We ran MACE-MPA-0 (machine-learned potential) on Sc2InP in R-3m and found that its volume is 22.2 Å³/atom.
When CdZn7O8 in P3m1 (+2% (11-20) biaxial strain) is calculated with PBEsol, the volume is 12.5 Å³/atom.
Experimentally, unstrained Ba3V2O8 (R-3m) has a volume of 15.88 Å³/atom (diffraction). When Ba3V2O8 in R-3m (-1% (0001) biaxial strain) is calculated with HSE06, the volume is 15.7 Å³/atom.
We ran PBEsol on SrRh2SiGe in I4mm and found that its volume is 18.0 Å³/atom.
Experiment gives La3Ni2O6 (I4/mmm) at ambient pressure a volume of 13.83 Å³/atom (298 K, diffraction). When bilayer nickelate La3Ni2O6 (at a pressure of 4 GPa) is calculated with BEEF-vdW, the volume is 13.8 Å³/atom.
When MnRhCoGe in F-43m (+1% [111] uniaxial strain) is calculated with r2SCAN, the volume is 12.9 Å³/atom.
When BaP3 in P21/c is calculated with r2SCAN, the volume is 25.4 Å³/atom.
When KZn2I5 in C2 is calculated with SevenNet-l3i5 (machine-learned potential), the volume is 44.6 Å³/atom.